DFT results

DFT (LDA) run on InBaRbP2 in P-4m2 (remark: doubtful: it includes the strain energy of another functional's geometry) finished: ΔH_f = -0.3 eV per atom
DFT (LDA) run on ordered Ge0.5Sn0.5O2 in Cmmm, +3% uniaxial strain along [010], other dimensions held (remark: doubtful: the pseudopotential, basis or grid may have caused an error) finished: lowest optical-branch frequency at the BZ center (negative for an imaginary mode) = 112.5 1/cm
DFT (LDA) run on Hf3Se2Te4 in P3m1 finished: average DOS within approximately ±0.2 eV of the Fermi level = 0.262 states/eV per atom
DFT (LDA) run on VInAs2I2 in Cm (remark: doubtful: it includes the strain energy of another functional's geometry) finished: ΔH_f = -0.3 eV per atom
DFT (PBEsol) run on TiAl3-type Pd3In in I4/mmm, started as I4/mmm (form 2) finished: transverse elastic wave velocity in the polycrystal = 2.134 km/s, Debye characteristic temperature from elastic data = 286.1 K
MACE-MPA-0 (machine-learned potential) run on In2AuNi in P2/m finished: average volume per atom = 20 A^3/atom
PW91 run on Ni2PdPtSi4 in Pm finished: average DOS within approximately ±0.2 eV of the Fermi level = 0.344 states/eV per atom
DFT (PBEsol) run on Cd2Ti in P63/mmc finished: net spin moment = 0.5 Bohr magnetons per atom
WC run on AuCl, sheet, -1% biaxial strain in its plane finished: directionally averaged hole effective mass (harmonic mean) = 0.558 mₑ
DFT (PBEsol) run on ordered Ta0.4Nb0.6N in P-6m2, +2.4% biaxial strain in the (0001) plane, other dimensions held finished: strain-induced change in total energy = 30.26 meV atom⁻¹, average in-plane stress (tensile positive) = 18.21 GPa
Tersoff (force field) run on Ge5Si in P-3m1, -3% biaxial strain in the (0001) plane, other dimensions held (remark: without LO-TO splitting) finished: ω_max(Γ) = 462 1/cm
DFT (PBE) run on Pt2BaS3 in P41212, +0.8% biaxial strain in the (001) plane finished: cell length a = 6.922 Å, cell length c = 12.32 Å, density = 7.019 g/cm^3, mean NN distance = 2.473 Å, shortest Pt nearest-neighbour distance = 2.315 Å, distance from platinum to the furthest atom in its first coordination sphere = 2.357 Å [measured: unstrained Pt2BaS3 (P41212): a = 6.765, c = 12.349 Å (diffraction)]